formula & symmetry & system & method & volume per atom [Å^3/atom] & experiment \\
\hline
Cs2PtH2 & I4/mmm & - & hybrid DFT (HSE06) & 27.1 & - \\
MgHfN₂ & I4₁/amd, tetragonal & - & PET-OMAD-S (machine-learned potential) & 11.0 & - \\
B₂Al₂PSb₂As & C2, monoclinic & - & PET-OMAD-S (machine-learned potential) & 19.6 & - \\
WMo₂Cr & F-43m, cubic & -2.25% isotropic strain within the (001) plane & DFT (r2SCAN) & 14.2 & - \\
NiB & I4₁/amd, tetragonal & - & TM & 7.9 & NiB (Cmcm): volume 8.02 Å³/atom (diffraction) \\
InAlBP₃ & Cm, monoclinic & - & DFT-PBEsol & 18.4 & - \\
Na₂LiInBr₂Cl₄ & P1, triclinic & ε_[100] = -0.8%, uniaxial & DFT (LDA) & 24.3 & - \\
ReAlSn & P4/nmm, tetragonal & - & DFT-PBEsol & 16.5 & - \\
MgScTi & P4/nmm, tetragonal & - & HISS & 21.3 & - \\
Al2TeSe4 & I4/m & +2% biaxial strain in the (001) plane & DFT (LDA) & 24.9 & - \\
Ca₃Mg & P6₃/mmc, hexagonal & - & MEAM (force field) & 36.5 & - \\
Ge2SeTe & R3m & +3% biaxial strain in the (0001) plane & rev-vdW-DF2 & 27.6 & - \\
ordered Cs₁.₅Li₁.₅Sb & R-3m, rhombohedral & - & DFT-PBEsol & 38.1 & - \\
ZnSb₂Se & R3m, rhombohedral & - & PBEsol+D3 & 27.1 & - \\
MgZrAuAg & F-43m, cubic & - & hybrid DFT (HSE06) & 18.8 & - \\
LaSc₂In₃N₆ & P3m1, trigonal & - & DFT-PBEsol & 12.9 & - \\
K₂HgSnTe₄ & I-42m, tetragonal & - & DFT (LDA) & 31.1 & - \\
Ga3PSb2 & P3m1 & at 1 GPa & DFT-PBEsol & 25.2 & - \\
Y₆In₂GaP₃ & C2/m, monoclinic & +1% isotropic strain within the (010) plane & PET-OMat-S (machine-learned potential) & 26.0 & - \\
RbMgP₃O₆ & R3, rhombohedral & - & DFT (LDA) & 15.4 & - \\
CaAg₂In & Fm-3m, cubic & 3 GPa & DFT (r2SCAN) & 20.6 & - \\
Hg5Se2Te3 & R3m & - & GAM & 36.8 & - \\
In₂Si & I4/mcm, tetragonal & - & rev-vdW-DF2 & 23.7 & - \\
NaFeO₆Cl & P312, trigonal & - & PBE0 & 10.8 & - \\
FrPb2F5 & I4/mmm & - & MS0 & 20.3 & - \\
Sb3Se2 & R-3m & - & r2SCAN+SOC & 28.5 & - \\
HfSH₂ & R3m, rhombohedral & - & DFT-PBEsol & 10.6 & - \\
CsRb₂I₃ & P-3m1, trigonal & - & TM & 51.1 & - \\
MgNiO₂ & Pmmm, orthorhombic & ε_[001] = -1.5%, uniaxial & DFT-PBEsol & 8.9 & - \\
Sr9P5N & Cm & - & DFT (r2SCAN) & 30.7 & - \\
GaS & Pnnm, orthorhombic & - & DFT-PBEsol & 20.0 & GaS (P63/mmc): volume 21.57 Å³/atom (diffraction) \\
CaBeGe & F-43m, cubic & - & PET-OMat-S (machine-learned potential) & 21.2 & - \\